Simulation summary

Task: estimate the r2SCAN+D3(BJ)-ATM result for an iridium dopant on a tantalum site ($\mathrm{Ir_{Ta}}$) in D022 tantalum trialuminide (I4/mmm) (site fraction 1/9).
Answer: density of states N(E) averaged over approximately E$_{F}$ ± 0.4 eV 0.202 states/eV per atom

Q: What does GGA-PBEsol give for ordered YIr$_{2}$Ge$_{0.5}$Si$_{1.5}$ (P-4m2)?
A: The density of states N(E) averaged over approximately E$_{F}$ ± 0.4 eV is 0.465 states/eV per atom.

Task: estimate the r²SCAN result for RuRh$_{5}$Al$_{6}$ (Immm).
Answer: density of states N(E) averaged over approximately E$_{F}$ ± 0.4 eV 0.163 states/eV per atom

Task: estimate the GGA-PBEsol result for a ruthenium dopant on an iron site ($\mathrm{Ru_{Fe}}$) (site 1 of 2) in Sr$_{2}$LaFe$_{3}$O$_{9}$ (P-3m1) (site fraction 1/9).
Answer: density of states N(E) averaged over approximately E$_{F}$ ± 0.4 eV 0.351 states/eV per atom, spin polarisation of the electronic states near the Fermi level -36.97 %, total spin magnetic moment of the cell 28.46 Bohr magnetons and largest on-site spin moment 2.674 Bohr magnetons

Q: What does r²SCAN give for MgFe6Ge6 (P6/mmm)?
A: The density of states N(E) averaged over approximately E$_{F}$ ± 0.4 eV is 0.443 states/eV per atom, the spin polarisation of the electronic states near the Fermi level is -19.23 % and the largest on-site spin moment is 2.471 Bohr magnetons.
In experiments on MgFe6Ge6 (P6/mmm), the ordered moment is 1.59 μB (for Fe, powder neutron diffraction).

Task: estimate the GGA-PBEsol result for TaNi6In (P4/mmm) (remark: doubtful: the average over energy may be far from the value at the Fermi level itself, and can even change the other way).
Answer: density of states N(E) averaged over approximately E$_{F}$ ± 0.4 eV 0.450 states/eV per atom

Task: estimate the SOGGA result for Pt substituting for Al in B2 PdAl (Pm-3m) (12.5% Pt).
Answer: density of states N(E) averaged over approximately E$_{F}$ ± 0.4 eV 0.372 states/eV per atom

Task: estimate the r2SCAN+SOC result for a neutral tin vacancy ($\mathrm{V_{Sn}}$) in Hf$_{5}$AlSn$_{2}$ (C2/c) (32-atom simulation cell).
Answer: density of states N(E) averaged over approximately E$_{F}$ ± 0.4 eV 0.828 states/eV per atom

Task: estimate the GGA-PBEsol result for a calcium dopant on a magnesium site ($\mathrm{Ca_{Mg}}$) (12-fold site) in SrMg$_{6}$Zn$_{4}$ (P-6m2) (site fraction 1/18).
Answer: density of states N(E) averaged over approximately E$_{F}$ ± 0.4 eV 0.404 states/eV per atom

Q: What does r2SCAN+rVV10 give for a silver dopant on a zinc site ($\mathrm{Ag_{Zn}}$) in Sc$_{4}$CoZnGa$_{2}$ (R-3m) (site fraction 1/4)?
A: The density of states N(E) averaged over approximately E$_{F}$ ± 0.4 eV is 0.463 states/eV per atom, the spin polarisation of the electronic states near the Fermi level is -2.60 %, the total spin magnetic moment of the cell is 2.964 Bohr magnetons and the largest on-site spin moment is 1.698 Bohr magnetons.

Q: What does r2SCAN+D3(BJ)-ATM give for Ti2Ta2Ru3Cu (R3m)?
A: The density of states N(E) averaged over approximately E$_{F}$ ± 0.4 eV is 0.630 states/eV per atom.

Q: What does GAM give for NbRhSi (Pnma)?
A: The density of states N(E) averaged over approximately E$_{F}$ ± 0.4 eV is 0.434 states/eV per atom.

Task: estimate the N12 result for HfNb3CN2 (C2).
Answer: density of states N(E) averaged over approximately E$_{F}$ ± 0.4 eV 0.419 states/eV per atom

Task: estimate the r²SCAN result for a mercury dopant on a zinc site ($\mathrm{Hg_{Zn}}$) in YRuZn$_{2}$ (I4/mmm) (site fraction 1/16).
Answer: density of states N(E) averaged over approximately E$_{F}$ ± 0.4 eV 0.354 states/eV per atom

Task: estimate the optB88-vdW result for Rb substituting for Ba in Ba2Nb5O9 (P4/mmm) (1 in 4).
Answer: density of states N(E) averaged over approximately E$_{F}$ ± 0.4 eV 0.218 states/eV per atom

Q: What does r²SCAN give for a scandium dopant on a zirconium site ($\mathrm{Sc_{Zr}}$) (site 2 of 2) in Zr$_{4}$Ti$_{2}$NbN$_{7}$ (R-3m) (8.33% Sc substitution)?
A: The density of states N(E) averaged over approximately E$_{F}$ ± 0.4 eV is 0.361 states/eV per atom.

Task: estimate the r²SCAN result for a platinum dopant on a gold site ($\mathrm{Pt_{Au}}$) (14-fold site) in Ca$_{4}$Au$_{3}$Sb (I4/mmm) (site fraction 1/12) (remark: doubtful).
Answer: density of states N(E) averaged over approximately E$_{F}$ ± 0.4 eV 0.420 states/eV per atom

Task: estimate the BEEF-vdW result for Sb substituting for Si in Sc4SiTe3 (I4/mmm) (1 in 4).
Answer: density of states N(E) averaged over approximately E$_{F}$ ± 0.4 eV 0.534 states/eV per atom

Q: What does MS2 give for a neutral silicon antisite on the iron site ($\mathrm{Si_{Fe}}$) in Fe$_{2}$Si$_{3}$ (P-3m1) (30-atom simulation cell)?
A: The density of states N(E) averaged over approximately E$_{F}$ ± 0.4 eV is 0.421 states/eV per atom.

Task: estimate the r2SCAN+rVV10 result for a neutral zirconium vacancy ($\mathrm{V_{Zr}}$) (site 2 of 2) in Zr$_{3}$Cr$_{2}$N$_{5}$ (C2/m) (30-atom simulation cell).
Answer: density of states N(E) averaged over approximately E$_{F}$ ± 0.4 eV 0.199 states/eV per atom, spin polarisation of the electronic states near the Fermi level -21.38 %, total spin magnetic moment of the cell 14.59 Bohr magnetons and largest on-site spin moment 2.424 Bohr magnetons

Task: estimate the AM05 result for NiAl3 (Pnma).
Answer: density of states N(E) averaged over approximately E$_{F}$ ± 0.4 eV 0.288 states/eV per atom

Q: What does GGA-PBEsol give for a copper dopant on a cobalt site ($\mathrm{Cu_{Co}}$) in CoPtO$_{4}$ (I4$_{1}$md) (site fraction 1/4)?
A: The density of states N(E) averaged over approximately E$_{F}$ ± 0.4 eV is 0.652 states/eV per atom, the spin polarisation of the electronic states near the Fermi level is -15.46 %, the total spin magnetic moment of the cell is 6.414 Bohr magnetons and the largest on-site spin moment is 0.930 Bohr magnetons.

Task: estimate the r²SCAN result for ZnV2O4 (I41/amd) (remark: doubtful: the run may have ended in a false, metastable or unconverged electronic or spin state).
Answer: density of states N(E) averaged over approximately E$_{F}$ ± 0.4 eV 0.448 states/eV per atom

Q: What does r2SCAN+SOC give for a cadmium dopant on a copper site ($\mathrm{Cd_{Cu}}$) in PtNiCuAl$_{3}$ (P3m1) (site fraction 1/6)?
A: The density of states N(E) averaged over approximately E$_{F}$ ± 0.4 eV is 0.259 states/eV per atom.